DFT results

Formula & Space group & Functional & Remark & Result & experiment \\
\hline
MgPt$_2$ZnH & P4/mmm & PBE & - & calculated bandgap 0.0 eV & - \\
LiCaPd$_2$Sb$_2$ & P$\bar{3}$m1 & isotropic Eliashberg theory in PBEsol & - & isotropic Migdal–Eliashberg critical temperature 3.0 K & - \\
K$_2$BaCu$_3$Sb$_3$ & R$\bar{3}$c & r²SCAN+rVV10 & - & calculated bandgap 0.0 eV & - \\
Li$_4$Ba$_3$Sb$_4$ & Immm & r²SCAN+rVV10 & - & mass per unit volume 4.90 g/cm3; signed distance to the hull of all other phases (positive above) -13 meV/atom; atomization energy per atom 3.29 eV atom⁻¹; DOS at the Fermi level 0.06 per eV per atom & - \\
tetragonal rutile SnO$_2$ & - & HSE06 & - & calculated bandgap 2.8 eV & band gap = 3.8 eV (rutile, powder, UV-vis-NIR diffuse reflectance) \\
CaBiO$_2$Cl & Cmcm & r2SCAN & - & mass per unit volume 5.63 g/cm3; atomization energy per atom 4.48 eV atom⁻¹ & - \\
PtS & P4$_2$/mmc & r2SCAN & - & atomic volume 19 Å³/atom & volume = 18.36 Å³/atom (diffraction) \\
Ba$_2$PdGe$_3$ & P6/mmm & r²SCAN, for the best-conducting or the mean polarisation & above a zero of ε1 at 0.51 eV that is too damped to count & lowest plasmon energy (best-conducting or mean polarization) 11.28 eV & - \\